Computed values

BaMoF<sub>6</sub> (R-3m, #166) | WC | calculated band-gap energy: 0.0 eV
Cd<sub>3</sub>ZnTe<sub>3</sub>S (Pmm2, #25), +2% strain along the [001] axis, no transverse cell relaxation | hybrid DFT (HSE06) | calculated band-gap energy: 1.2 eV
BaAuSi (Pmma) | DFT (r2SCAN) | calculated band-gap energy: 0.0 eV
NaLuPo<sub>2</sub> (R-3m, #166) | WC | calculated band-gap energy: 1.0 eV
ZnSnSb<sub>2</sub> (I-42d, #122), uniaxial [110] strain of -1% | HISS | calculated band-gap energy: 0.9 eV; vs experiment: unstrained ZnSnSb2 (chalcopyrite, I-42d): band gap = 0.4 eV (298 K)
Pd<sub>4</sub>Sn (Cmmm, #65) | hybrid DFT (HSE06) | calculated band-gap energy: 0.0 eV
ReB2-type OsB<sub>2</sub> | mBEEF | calculated band-gap energy: 0.0 eV; vs experiment: OsB2 (orthorhombic, Pmmn): band gap = 0 eV (metallic, no gap)
rock-salt InN (Fm-3m, #225) | DFT (r2SCAN) | calculated band-gap energy: 0.4 eV; vs experiment: InN (P63mc): band gap = 0.7 eV (approximate)
NaZnCdGaO<sub>4</sub> (I-4, #82) | hybrid DFT (HSE06) | calculated band-gap energy: 2.8 eV
MgMo<sub>2</sub>S<sub>4</sub> (Fd-3m, #227) | DFT (r2SCAN) | calculated band-gap energy: 0.0 eV
luzonite-type In<sub>0.25</sub>Ga<sub>0.75</sub>As | GW (G₀W₀@HSE06) | calculated band-gap energy: 1.2 eV; vs experiment: In0.25Ga0.75As (alloy, F-43m): band gap = 1.18 eV (film, strained on GaAs, optical measurement)
RbO3Cl (P21/m), on the lattice of KO3Cl | PBE0-1/3 | calculated band-gap energy: 9.1 eV
Ba<sub>4</sub>PtP (P2/m, #10), -1% biaxial strain parallel to (010) | hybrid DFT (HSE06) | calculated band-gap energy: 0.0 eV
Pt3SSe5 (P3m1) | HSE06+D3(BJ) (remark: doubtful: it relaxed to a cell whose proportions differ from the given one's by over 8%) | calculated band-gap energy: 0.0 eV
Sc<sub>3</sub>GeSe<sub>2</sub> (Immm, #71), +3% strain along the [100] axis, no transverse cell relaxation | HSE12 | calculated band-gap energy: 0.0 eV
KLiMg<sub>3</sub>O<sub>4</sub> (Cm, #8) | HISS | calculated band-gap energy: 6.1 eV
Hf<sub>2</sub>PtAl<sub>3</sub> (Cmmm, #65) | DFT-PBEsol | calculated band-gap energy: 0.0 eV
TiTaSi2 (P2/m), on the lattice of TiTaAl2 | HISS | calculated band-gap energy: 0.0 eV
CdBeZn2S4 (P3m1), on the lattice of MgBeZn2S4 | hybrid DFT (HSE06) | calculated band-gap energy: 3.1 eV
LN-type ZnTiO<sub>3</sub>, uniaxial [0001] strain of -1.5% | hybrid DFT (HSE06) | calculated band-gap energy: 4.6 eV; vs experiment: unstrained ZnTiO3 (R-3): band gap = 3.1 eV
Y<sub>2</sub>Ir<sub>2</sub>Zn (Immm, #71) | HSE03 | calculated band-gap energy: 0.0 eV
Ti<sub>2</sub>CN (Pmma, #51) | HSEsol | calculated band-gap energy: 0.0 eV
HfZr2Al (P4/mmm) | optPBE-vdW | calculated band-gap energy: 0.0 eV
Sc<sub>2</sub>CdGa (Immm, #71) | hybrid DFT (HSE06) | calculated band-gap energy: 0.0 eV
Ti<sub>5</sub>VC<sub>6</sub> (P-3m1, #164) | HSEsol | calculated band-gap energy: 0.0 eV
RbSnH (Ama2, #40), with the lattice vectors of KSnH | hybrid DFT (HSE06) | calculated band-gap energy: 1.1 eV
CsRbAu2Te2Se4 (C2), -0.5% uniaxial strain along [100] | rev-vdW-DF2 | calculated band-gap energy: 1.0 eV
NbWRuCu (Pmm2, #25) | HISS | calculated band-gap energy: 0.0 eV
Nb<sub>3</sub>N (P-6m2, #187) | DFT (r2SCAN) | calculated band-gap energy: 0.0 eV
MgZnGe<sub>2</sub>O<sub>6</sub> (C2/c, #15) | hybrid DFT (HSE06) | calculated band-gap energy: 4.4 eV
NbNiSn (F-43m, #216), external pressure of 1.5 GPa | DFT-PBEsol | calculated band-gap energy: 0.0 eV
Cd<sub>2</sub>HgSe<sub>3</sub> (Cc, #9), +1.5% biaxial strain parallel to (001), zero out-of-plane strain | TPSS | calculated band-gap energy: 0.1 eV